Calculated properties

Crystal & Symmetry & Case & measured & Functional & Remark & Result \\
\hline
Li$_{6}$Hf$_{2}$O$_{7}$ & C2/c & biaxial ε$_{∥}$ = +1.5%, (001) plane & - & HSE06@PBE & - & theoretical band gap 5.90 eV \\
4H-SiC & P63mc & +2% uniaxial strain along [0001] & unstrained SiC (4H, P63mc): static permittivity = 10 (300 K) & r2SCAN meta-GGA & - & static dielectric constant 10.1 \\
C11b Cr2Al & I4/mmm & +2% uniaxial strain along [110], other dimensions held & - & SCAN & - & density of states within about 0.2 eV of the Fermi level 0.777 states/eV per atom; mean Fermi velocity 3.017 10⁵ m/s \\
wurtzite cadmium sulfide & P6$_{3}$mc & - & C33 = 94.8 GPa (greenockite, single crystal, 298 K, constant electric field), C44 = 14.9 GPa, Poisson's ratio = 0.364 (isotropic average of measured elastic constants), longitudinal speed of sound = 4.5 km/s (300 K), transverse speed of sound = 1800 m/s, or 1.8 km/s (hexagonal, point group 6mm, single crystal, shear mode), Debye temperature = 220 K (wurtzite) & DFT (PBEsol) & - & elastic constant C33 95.55 GPa; elastic constant C44 15.01 GPa; Poisson's ratio (Hill average) 0.371; longitudinal speed of sound in a polycrystal 4.187 km/s; transverse speed of sound in a polycrystal 1.893 km/s; elastic Debye temperature 217.9 K \\
CuSbBr$_{4}$ & P2/m & at 4 GPa & - & HSE03 & - & theoretical band gap 1.34 eV \\
Sn$_{5}$C$_{7}$Si$_{4}$ & P3m1 & - & - & MACE-MPA-0 (machine-learned potential) & - & formation energy 0.80 eV/atom \\
LiSrTiH$_{6}$ & F$\bar{4}$3m & uniaxial [111] strain of -1% & - & RPBE & - & magnetic moment 0.11 μB/atom \\
calcio-olivine (dicalcium silicate) & - & (001) biaxial strain, ε$_{∥}$ = -4.5%, ε$_{⊥}$ = 0 & - & CHGNet 0.3.0 (machine-learned potential) & - & energy relative to the unstrained cell 34.73 meV/atom; mean in-plane stress, positive in tension -9.696 GPa \\
Nb$_{3}$W$_{3}$Al$_{2}$ & R32 & - & - & PET-OMAD-S (machine-learned potential) & - & volume 16.1 Å³/atom \\
zinc-blende boron arsenide & - & - & band gap = 1.82 eV (zincblende) & GW (G0W0@PBE) & - & theoretical band gap 1.78 eV \\
PbHf3Se8 & Cmmm & +0.75% uniaxial strain along [010] & - & DFT (PBEsol) & - & theoretical band gap 0.00 eV \\
Sc$_{2}$InN$_{3}$ & P$\bar{3}$m1 & +2% uniaxial deformation along [0001], cell otherwise fixed & - & r2SCAN meta-GGA & - & mean distance to the nearest neighbour 2.275 Å; shortest distance from Sc to its first shell of neighbours 2.258 Å; longest distance from Sc to its first shell of neighbours 2.286 Å \\
trigonal yttrium oxyfluoride & - & initial structure: C2/m & band gap = 7.2 eV (powder) & DFT (PBEsol) & - & theoretical band gap 4.98 eV \\
Li4Mg2SiSn & Cmm2 & +1% uniaxial strain along [001] & - & DFT (PBEsol) & - & lattice constant a 9.164 Å; lattice constant b 9.157 Å; lattice constant c 6.621 Å; density 2.668 g/cm³; mean distance to the nearest neighbour 2.711 Å; shortest distance from Si to its first shell of neighbours 2.765 Å \\
HfTiOs$_{2}$As$_{2}$ & Amm2 & biaxial ε$_{∥}$ = -1%, (100) plane & - & DFT (PBEsol) & doubtful: the average over energy may be far from the value at the Fermi level itself, and can even change the other way & density of states within about 0.4 eV of the Fermi level 0.537 states/eV per atom \\
NbIr & Pmma & - & NbIr (P4/mmm): volume = 15.68 Å³/atom (diffraction) & DFT (PBEsol) & - & volume 15.6 Å³/atom \\